Simulation summary

CdMnO2 (R-3m), (0001)-plane biaxial strain: +1.5% / PBE (remark: not the ground state) / computed VBM–CBM gap: 0.00 eV
cubic SrTiO3 (Pm-3m), +0.5% uniaxial strain along [111] / GW (G₀W₀@PBE) / computed VBM–CBM gap: 3.38 eV; vs experiment: unstrained SrTiO3 (Pm-3m): band gap = 3.2 eV (bulk)
ordered AlP0.5As0.5 (R3m), +3.6% (0001) biaxial strain, out-of-plane dimension fixed / PBE0 / computed minimum direct band gap: 3.070 eV
ordered CdS0.5Se0.5 (P3m1) / LDA / lowest zone-centre optic mode frequency (negative when imaginary): 36.49 cm⁻¹
LaTe3, freestanding sheet / PBE / a-axis lattice constant: 4.428 Å / average distance from each atom to its closest neighbor: 3.200 Å / geometric thickness (center to center of the outermost atoms): 9.578 Å / minimum first-shell distance around La: 3.269 Å / longest La–neighbour distance in the first coordination sphere: 3.436 Å
MgAg6Cl8 (Fm-3m) / PBEsol / E_form: -0.73 eV atom⁻¹
vacancy-ordered double perovskite Cs2HfI6, (110)-plane biaxial strain: +2% / r2SCAN / computed minimum direct band gap: 2.525 eV
MgPb (P4/mmm), (001)-plane biaxial strain: +2.4% / LDA (remark: doubtful) / total energy per atom referenced to zero strain: 3.789 meV per atom
BaPbHf2O6 (P4/mmm) / PBEsol (remark: doubtful) / hole conductivity effective mass (directional harmonic mean): 1.594 m₀
ZrAs2 (Pnma) / PET-OMAD-S (machine-learned potential) / atomic volume: 18.6 A^3/atom; vs experiment: volume = 18.87 Å³/atom (diffraction)
NbMo3 (P2/m) / MACE-MPA-0 (machine-learned potential) / atomic volume: 16.3 A^3/atom
TaSe2, sheet, on the lattice of TaS2 / PBE / WF: 5.24 eV
CrFeNiCu (P4mm) / r2SCAN / net spin moment: 1.01 μB/atom
Ba3ZrTi2O9 (P4mm), (001)-plane biaxial strain: +2.25% / HSE06 / computed minimum direct band gap: 3.229 eV
ordered Cd0.5Zn0.5O (Cm), cell parameters taken from MnZnO2 / PBEsol / average distance from each atom to its closest neighbor: 1.932 Å / ⟨dNN⟩ (Cd site, 4-fold coordination): 2.089 Å
Mg3Zn2CdS3Se3 (P31m), ε_[0001] = +2.4%, uniaxial / HSE06@PBE / computed VBM–CBM gap: 2.71 eV
Sr2AuCrO4 (P4/mmm) / PBE (remark: not the ground state) / largest single-site spin moment (m_max): 3.028 μB
PbZrO3 (Amm2), +2% uniaxial strain along [010] / PBEsol / hole conductivity effective mass (directional harmonic mean): 0.569 m₀
ZrSnTe4, freestanding sheet, biaxial in-plane strain ε = +1% / PBE / WF: 5.34 eV
Hf2Li (I4/mmm), cell parameters taken from Hf2Ag / PBEsol / electronic density of states near the Fermi level (within about 0.2 eV): 0.566 states/eV per atom / Fermi velocity averaged over the Fermi surface: 3.898 10⁵ m/s
ordered Cd0.5Hg0.5S (P3m1), cell parameters taken from CdHgSe2 / Stillinger-Weber (force field) / compression modulus: 46 GPa
ordered Hf0.5Ti0.5S2 (Cmmm) / PBEsol / computed VBM–CBM gap: 0.00 eV
Ga2B2N3P (P3m1) / PBE+D3(BJ) / atomic volume: 11.5 A^3/atom
Ga6AlP2As5 (R3m), -1% uniaxial strain along [0001] / r2SCAN / atomic volume: 21.9 A^3/atom